Simulation summary

formula; symmetry; system; method; remark; result; measured
BeCd4SSe4; No. 160; -; DFT (PBEsol); -; directionally averaged hole effective mass (harmonic mean) 0.238 m0; -
NiAu3; No. 123; biaxially strained by -4.5% in the (001) plane, cell otherwise fixed; DFT (PBEsol); without LO-TO splitting; highest phonon wavenumber at q = 0 (without LO–TO splitting) 269 cm^-1; -
LiSrSb; No. 194; -; DFT (r2SCAN); -; cell volume per atom 28.2 Å³ per atom; LiSrSb (Pnma): volume = 27.29 Å³/atom (diffraction)
SiSn; No. 160; -; PET-OMAD-S (machine-learned potential); -; cell volume per atom 26.9 Å³ per atom; -
D022 VPt3; -; [110] axis strained uniaxially by +1.5%; DFT (r2SCAN); -; "cell parameter a 3.889 angstrom; lattice parameter c 7.846 angstrom; mass per unit volume 17.81 g/cm^3; avg. NN distance r_NN 2.729 angstrom; d_min(V–first shell) 2.729 angstrom; d_max from V to its first coordination shell 2.771 angstrom"; unstrained VPt3 (I4/mmm): a = 3.839 Å (X-ray powder diffraction)
Ba3Bi4O9; No. 155; -; DFT (r2SCAN); -; electron effective mass 1.84 m0; -
spinel nickel germanate; -; pressure: 12 GPa; HSE12s; -; cell volume per atom 9.4 Å³ per atom; -
Mg3VRh4; No. 166; -; SCAN; doubtful: it includes the strain energy of another functional's geometry; E_form -0.62 eV per atom; -
BaRhCoSb2; No. 119; -; DFT (PBEsol); -; bulk modulus B_0 66 GPa; -
TaPt; No. 123; -; DFT (PBEsol); -; frequency of the lowest Γ-point optical mode (negative values denote imaginary frequencies) 119.2 cm^-1; -
Mg2CdZnS4; No. 160; -; MS0; -; directionally averaged hole effective mass (harmonic mean) 0.628 m0; -
AgGa5S4Se4; No. 111; -; hybrid DFT (HSE06); -; "mass per unit volume 4.481 g/cm^3; avg. NN distance r_NN 2.364 angstrom; cell parameter a 5.377 angstrom; lattice parameter c 11.54 angstrom; mean Ga–neighbor distance (4 nearest neighbors) 2.357 angstrom"; -